DFT results

| crystal | symmetry | system | functional | remark | result | measured |
|---|---|---|---|---|---|---|
| GaSe | Fm3̄m | - | HSE06+D3(BJ) | - | computed bandgap 0.00 eV | GaSe (phase not stated): band gap 2.05 eV (298 K) |
| BiTeF | P3m1 | -0.8% uniaxial strain along [11-20] | rVV10 | doubtful: it relaxed to a cell whose proportions differ from the given one's by over 8% | lowest optical phonon frequency at Γ (imaginary shown as negative) 79.00 cm-1 | - |
| kawazulite (Bi₂Te₂Se) | - | uniaxial strain ∥ [11̄00]: +1.5% | GW (G0W0 from r2SCAN) | - | computed bandgap 0.59 eV | unstrained Bi2Te2Se (kawazulite, rhombohedral tetradymite-type, R-3m): band gap 0.3 eV (single crystal, 295 K, infrared reflectance with Kramers-Kronig analysis) |
| PbRhIrTi | I4̄m2 | - | PET-OMat-S (machine-learned potential) | - | average volume per atom 16.6 Å3/atom | - |
| TiZrTe₆ | Pm | - | DFT (LDA) | - | density of states within about 0.4 eV of the Fermi energy 0.345 states/eV per atom; highest phonon frequency at q = 0 for the cell used in the calculation 250.9 cm-1 | - |
| Pt₂FeMg | P4/mmm | +0.5% (001) biaxial strain | DFT (r2SCAN) | - | cell length a 2.867 angstrom; c-axis lattice parameter 7.199 angstrom; density 13.20 g/cm³; mean nearest-neighbour distance 2.683 angstrom; minimum first-shell distance around Mg 2.768 angstrom; d_max from Mg to its first coordination shell 2.867 angstrom | - |
| Pt₃PdCo₄ | I4/mmm | - | DFT-PBEsol | - | density of states within about 0.4 eV of the Fermi energy 1.182 states/eV per atom; near-EF spin polarization -58.63 %; Voigt–Reuss–Hill shear modulus 119.0 GPa; Young's modulus (Voigt–Reuss–Hill average) 306.4 GPa; highest phonon frequency at q = 0 for the cell used in the calculation 259.6 cm-1; highest spin magnetic moment among all atomic sites 1.868 μ_B | - |
| ScLiK₂I₃Br₃ | Cm | - | hybrid DFT (HSE06) | doubtful: it includes the strain energy of another functional's geometry | ΔH_mix relative to K₂LiScBr₆ (I4/m) and K₂LiScI₆ (I4/m) 2.550 meV atom⁻¹ | - |
| VMoSe₄ | P6̄m2 | - | HSE06+D3(BJ) | without LO-TO splitting | maximum zone-center phonon frequency (no LO-TO splitting) 392 cm-1 | - |
| HfCoNiSi3 | R3m | - | hybrid DFT (HSE06) | - | average volume per atom 14.4 Å3/atom | - |
| Ag₃Au₄ | I4/mmm | - | DFT (r2SCAN) | - | density of states within about 0.2 eV of the Fermi energy 0.280 states/eV per atom | - |
| Al₃V₂ | C2/m | - | hybrid DFT (HSE06) | without LO-TO splitting | maximum zone-center phonon frequency (no LO-TO splitting) 380 cm-1 | - |
| Al₂GaTe₃ | C2/m | - | PET-OMAD-S+D3(BJ) (machine-learned potential) | - | average volume per atom 28.0 Å3/atom | - |
| GaLi₃ | Fm3̄m | -3.6% (110) biaxial strain | DFT (r2SCAN) | - | density of states within about 0.2 eV of the Fermi energy 0.358 states/eV per atom; Fermi velocity averaged over the Fermi surface 8.752 10⁵ m/s; total energy per atom referenced to zero strain 9.435 meV atom⁻¹; mean in-plane stress (negative in compression) -2.928 GPa | - |
| CuZnBa | P6̄m2 | - | hybrid DFT (HSE06) | - | computed bandgap 0.00 eV | - |
| Zn₂La₂AsP | C2/m | - | PET-OMat-S (machine-learned potential) | - | average volume per atom 22.0 Å3/atom | - |